PET-MAD-S 1.6 (machine-learned potential) gives Ti4Te5S (C2/m) a shear modulus (Hill average) of 33.05 GPa, a Young's modulus (Hill average) of 80.93 GPa, a Poisson's ratio (Hill average) of 0.225, a longitudinal speed of sound in a polycrystal of 3.929 km/s, a transverse speed of sound in a polycrystal of 2.342 km/s and an elastic Debye temperature of 268.5 K.
CAM-B3LYP predicts that orthorhombic perovskite CaZrO<sub>3</sub> (uniaxial strain ε = +1.6% along [010]) has a calculated band gap of 8.89 eV.
r2SCAN predicts that La<sub>2</sub>Fe<sub>2</sub>O<sub>3</sub>S<sub>2</sub> (I4/mmm, No. 139) (uniaxial strain ε = +1.2% along [110]) has a net magnetic moment of 0.89 μB per atom.
r2SCAN predicts that Cu2GeSn3O6 (Cm) has a calculated smallest direct gap of 0.343 eV.
HSE06 predicts that Sn2TiO4 (P42/mbc) (remark: doubtful: the cell is unstable against strain in DFT) has a bulk modulus of 73 GPa.
HSE06 predicts that Cu2InAlS2Se2 (P1) (at 1.5 GPa) has a volume of 21.3 Å³ per atom.
r2SCAN predicts that MnFe<sub>5</sub>Co<sub>2</sub> (Pmmm, No. 47) has a density of states within about 0.2 eV of the Fermi level of 0.601 states/eV per atom, a spin polarisation near the Fermi level of -54.28 % and a largest spin moment on one atom of 3.357 μB.
r²SCAN-L gives rocksalt InTe (uniaxial strain ε = +2.4% along [111]) a calculated band gap of 0.00 eV. In the lab, unstrained InTe (tetragonal TlSe-type, I4/mcm) shows a band gap of 0.4 eV (77 K, scanning tunnelling spectroscopy).
DD-r²SCANH gives LaYO3 (R-3) (at 6 GPa) a calculated smallest direct gap of 6.807 eV.
r2SCAN gives Au<sub>4</sub>CuIn<sub>5</sub> (P3m1, No. 156) a calculated band gap of 0.00 eV.
r2SCAN gives FePt<sub>4</sub>AgGa<sub>2</sub> (P4/mmm, No. 123) (remark: not the ground state) a net magnetic moment of 0.46 μB per atom.
LAK gives Zr2Ru6C (Fm-3m) (remark: doubtful: it includes the strain energy of another functional's geometry) a formation energy of -0.34 eV per atom.
PET-OMat-S (machine-learned potential) gives WTeO6 (P6/mmm) an energy relative to the Cmmm order of 6.128 meV/atom.
HSE06+BSE predicts that LaBiAl<sub>2</sub>O<sub>6</sub> (P4/mmm, No. 123) has a refractive index at 589 nm with excitons of 2.473.
PET-MAD-S 1.6 (machine-learned potential) gives CaYAu<sub>2</sub>Sn<sub>2</sub> (P-3m1, No. 164) (remark: without LO-TO splitting) a highest zone-center phonon frequency of 188 cm⁻¹.
r2SCAN predicts that NiPt (Pmma, No. 51) (at 9 GPa) has a longest distance from Pt to its first shell of neighbours of 2.737 Å and a change in volume of -3.571 %.